Simulation summary

Calculations on BaB6 (space group Pm-3m) (-2.4% biaxial strain in the (110) plane) with PET-OMAD-S+D3(BJ) (machine-learned potential) (remark: without LO-TO splitting) yield a highest zone-center phonon of 1197 cm⁻¹.

With GGA-PBE, we obtain for a free-standing 2D crystal of WMoS$_2$Se$_2$ (remark: without LO-TO splitting) a highest zone-center phonon of 398 cm⁻¹.

Calculations on hexagonal B$_2$NP (space group P$\bar{6}$m2, hexagonal) with rev-vdW-DF2 (remark: without LO-TO splitting) yield a highest zone-center phonon of 1324 cm⁻¹.

With GGA-PBEsol, we obtain for tetragonal indium gallium yttrium nitride InGa$_2$YN$_4$ (space group P$\bar{4}$2m, tetragonal) (remark: without LO-TO splitting) a highest zone-center phonon of 641 cm⁻¹.

Calculations on 2H-SiC (space group P63mc) (started as wurtzite) with PBE+D3(BJ) (remark: without LO-TO splitting) yield a highest zone-center phonon of 836 cm⁻¹. When SiC (3-layer polytype, F-43m) is measured, the highest zone-centre phonon is 795 cm⁻¹ (Raman).

Calculations on tetragonal BaTiO$_3$ with SevenNet-l3i5 (machine-learned potential) (remark: without LO-TO splitting) yield a highest zone-center phonon of 561 cm⁻¹. In experiments on BaTiO3 (P4mm), the highest zone-centre phonon is 519 cm⁻¹ (polycrystal, Raman).

With DFT-LDA, we obtain for a sheet of MgCdCl4 (+4% uniaxial strain in its plane, at right angles to a shortest lattice vector) (remark: doubtful; without LO-TO splitting) a highest zone-center phonon of 352 cm⁻¹.

Calculations on tetragonal lead copper mercury oxide Pb$_2$CuHgO$_4$ (space group P4/mmm, tetragonal) with MACE-MPA-0 (machine-learned potential) (remark: without LO-TO splitting) yield a highest zone-center phonon of 555 cm⁻¹.

Calculations on rhombohedral lutetium aluminum oxide LuAlO$_3$ (space group R32, rhombohedral) with r2SCAN meta-GGA (remark: without LO-TO splitting) yield a highest zone-center phonon of 712 cm⁻¹.

With SevenNet-l3i5 (machine-learned potential), we obtain for tetragonal V$_2$MnFe intermetallic (space group P4/mmm, tetragonal) (remark: without LO-TO splitting) a highest zone-center phonon of 283 cm⁻¹.

Calculations on cubic HgSO$_4$ (space group F$\bar{4}$3m, cubic) with GGA-PBE (remark: without LO-TO splitting) yield a highest zone-center phonon of 1072 cm⁻¹.

Calculations on Ba2AgAuBi2 (space group P-6m2) (-3% uniaxial strain along [0001]) with PET-OMat-S (machine-learned potential) (remark: without LO-TO splitting) yield a highest zone-center phonon of 115 cm⁻¹.

Calculations on delta1-MoN (+3% biaxial strain in the (0001) plane) with GGA-PBE (remark: without LO-TO splitting) yield a highest zone-center phonon of 449 cm⁻¹.

Calculations on orthorhombic SnGe$_2$O$_6$ (space group C222, orthorhombic) with MACE-MPA-0+D3(BJ) (machine-learned potential) (remark: without LO-TO splitting) yield a highest zone-center phonon of 925 cm⁻¹.

Calculations on SnSrTiZrO6 (space group F-43m) with GGA-PBEsol (remark: without LO-TO splitting) yield a highest zone-center phonon of 840 cm⁻¹.

With GGA-PBEsol, we obtain for lonsdaleite (C) (space group P63/mmc) (remark: without LO-TO splitting) a highest zone-center phonon of 1310 cm⁻¹. Experimentally, C (diamond, Fd-3m) has a highest zone-centre phonon of 1332 cm⁻¹ (single crystal, Raman).

Calculations on cubic PtZnAl intermetallic (space group F$\bar{4}$3m, cubic) with GGA-PBEsol (remark: without LO-TO splitting) yield a highest zone-center phonon of 263 cm⁻¹.

With MACE-MPA-0 (machine-learned potential), we obtain for rhombohedral yttrium indium nitride YInN$_2$ (space group R$\bar{3}$m, rhombohedral) (remark: without LO-TO splitting) a highest zone-center phonon of 471 cm⁻¹.

Calculations on Zn2SSe (space group P3m1) with r2SCAN meta-GGA (remark: without LO-TO splitting) yield a highest zone-center phonon of 333 cm⁻¹.

Calculations on cubic LaGa$_6$ intermetallic (space group Pm$\bar{3}$m, cubic) with WC (remark: without LO-TO splitting) yield a highest zone-center phonon of 399 cm⁻¹.

Calculations on orthorhombic tin oxide SnO (space group Pmn2$_1$, orthorhombic) with PBE+D3(BJ) (remark: without LO-TO splitting) yield a highest zone-center phonon of 463 cm⁻¹.

With r2SCAN+rVV10, we obtain for rosiaite-type NiSb$_2$O$_6$ (space group P$\bar{3}$1m, trigonal) (remark: without LO-TO splitting) a highest zone-center phonon of 671 cm⁻¹.

With MACE-MPA-0 (machine-learned potential), we obtain for orthorhombic In$_2$TeP (space group Imma, orthorhombic) (remark: without LO-TO splitting) a highest zone-center phonon of 222 cm⁻¹.

With GGA-PBE, we obtain for orthorhombic niobium tungsten oxide NbWO$_4$ (space group Cmmm, orthorhombic) (+3% biaxial strain in the (001) plane, other dimensions held) (remark: without LO-TO splitting) a highest zone-center phonon of 565 cm⁻¹.